According to SevenNet-0 (machine-learned potential), Sr2Ba2As2O [I4/mmm] (remark: without LO-TO splitting) has a maximum zone-center phonon frequency (no LO-TO splitting) of 293 cm⁻¹.

At the GGA-PBEsol level, MnCoNiMg [F-43m] shows a lowest ω_opt(Γ) (< 0 if imaginary) of 202.9 cm⁻¹.

According to GGA-PBEsol, AlSb [P63/mmc] (-2% biaxial strain in the (0001) plane) has a lowest ω_opt(Γ) (< 0 if imaginary) of 94.71 cm⁻¹.

According to HISS, the francium thallium tantalum oxide FrTl2TaO4 [I-42m] has a calculated band gap of 2.17 eV.

According to r2SCAN+D3(BJ), the tin chloride SnCl3 [R-3] has a formation energy of -1.09 eV per atom.

According to GGA-PBEsol, Sc2HfO [Cmmm] has a calculated band gap of 0.00 eV.

At the r²SCAN level, the yttrium gallium nitride YGaN2 [P2/m] (keeping the ScGaN2 lattice) shows a mean nearest-neighbour (NN) spacing of 2.114 Å and a mean Y-site bond distance (CN = 6) of 2.250 Å.

At the PBEsol on HSE06 bands with spin–orbit coupling level, the gallium aluminum nitride GaAl2N3 [P-3m1] (at 4 GPa) shows a one-third of the trace of the electron mobility tensor at 300 K of 543.5 cm²/Vs, a basal-plane electron mobility at 300 K of 527.8 cm²/Vs, a 300 K electron mobility along the crystallographic c-axis of 575.0 cm²/Vs, a direction-averaged hole drift mobility at 300 K of 34.04 cm²/Vs, a hole mobility within the (001) plane at 300 K of 35.25 cm²/Vs and a μh along c at 300 K of 31.61 cm²/Vs.

According to GGA-PBEsol, InMg2SbO6 [R3] has a formation energy of -2.07 eV per atom.

At the GGA-PBEsol level, the Ta-Pt-Ga compound TaPtGa [F-43m] (under uniaxial strain of +2% in the [110] direction) shows an energy relative to the unstrained structure of 4.521 meV/atom and a uniaxial stress σ (positive in tension) of 4.336 GPa.

At the LDA level, the Sr-Cu-Pd-Ga compound SrCuPdGa2 [I-4m2] shows a cell volume per atom of 18.7 Å³/atom.

At the LDA level, Rb2K2SeTe [R3m] shows a formation energy of -1.17 eV per atom.

According to HISS, the tungsten hafnium zirconium oxide WHfZrO6 [P312] (remark: doubtful) has a calculated band gap of 0.57 eV.

In the lab, InN (P63mc) shows a volume of 15.39 Å³/atom (diffraction). According to GGA-PBEsol, indium(III) nitride [F-43m] has a cell volume per atom of 15.5 Å³/atom.

According to r²SCAN, HfAu4Al3 [P4/mmm] has a density of states within about 0.2 eV of the Fermi energy of 0.231 states/eV per atom.

At the GGA-PBEsol level, magnesium metavanadate [C2/m] shows a B0 of 39 GPa.

According to GGA-PBEsol, Ac4N2Se2O [Cm] has an average ε∞ of 6.185 and a polarization-averaged long-wavelength refractive index of 2.487.

At the GGA-PBEsol level, lithium hexafluorotitanate [Fm-3m] shows a formation energy of -2.98 eV per atom.

According to GGA-PBEsol, SnGe2SiO8 [Immm] (remark: doubtful: two programs disagree under PBEsol) has a lowest ω_opt(Γ) (< 0 if imaginary) of 124.5 cm⁻¹.

According to GGA-PBEsol, ZnMgCa2Cs4As4 [I-42m] has a cell volume per atom of 31.8 Å³/atom.

According to HSE, PdTeSe4 [P2/m] has a density of states within about 0.4 eV of the Fermi energy of 0.246 states/eV per atom and a highest phonon frequency at q = 0 for the cell used in the calculation of 242.4 cm⁻¹.

According to GGA-PBEsol, nickel germanide [P4/nmm] has a formation energy of -0.27 eV per atom.

At the r²SCAN level, the Sr-Au compound Sr2Au [Pnnm] (under biaxial strain of +2.4% in the (010) plane) shows a cell volume per atom of 42.5 Å³/atom.

According to GGA-PBEsol, the La-Ga-In compound La3GaIn2 [P4/mmm] has a density of states within about 0.4 eV of the Fermi energy of 0.741 states/eV per atom and a highest phonon frequency at q = 0 for the cell used in the calculation of 160.6 cm⁻¹.

According to GGA-PBEsol, Sn3TeSeI2 [Cm] has a shear modulus (VRH average) of 10.36 GPa, a Young's modulus (Voigt–Reuss–Hill average) of 26.30 GPa, a highest phonon frequency at q = 0 for the cell used in the calculation of 148.5 cm⁻¹, a mixing energy relative to Sn3Se2I2 and Sn3Te2I2 in the C2/m structure of 1.926 meV/atom, a ν (Hill average) of 0.270 and a longitudinal wave velocity of the polycrystalline aggregate of 2.421 km/s.

According to GGA-PBEsol, AuNa4IBrCl [P2/m] (under uniaxial strain of +1.6% in the [001] direction, other dimensions fixed) (remark: without LO-TO splitting) has a maximum zone-center phonon frequency (no LO-TO splitting) of 193 cm⁻¹.

At the HSE level, the magnesium hafnium selenide MgHfSe3 [R-3] shows a calculated lowest direct bandgap of 2.558 eV.

At the GGA-PBEsol level, the Sc-Co-Ag-Zn compound ScCoAgZn [Imm2] shows a density of states within about 0.4 eV of the Fermi energy of 0.675 states/eV per atom, a near-EF spin polarization of -6.65 %, a highest phonon frequency at q = 0 for the cell used in the calculation of 248.8 cm⁻¹ and a maximum atom-resolved spin moment of 0.588 Bohr magnetons.

At the PET-OMat-S (machine-learned potential) level, BAl3P3Sb [Amm2] shows a θD from the mean sound velocity of 479.9 K.

According to DD-r2SCANH, ScNa2SbSe4 [P2/m] has a calculated band gap of 2.05 eV.

At the HSE level, the titanium ruthenium carbide TiRu3C [Pm-3m] (remark: without LO-TO splitting) shows a maximum zone-center phonon frequency (no LO-TO splitting) of 586 cm⁻¹.

At the GGA-PBEsol level, the Ca-La-Ir-Cu compound CaLaIrCu [Amm2] shows a lowest ω_opt(Γ) (< 0 if imaginary) of 87.72 cm⁻¹, an electron-phonon coupling strength λ of 0.277 and an electronic mean free path at T = 300 K of 7.622 nm.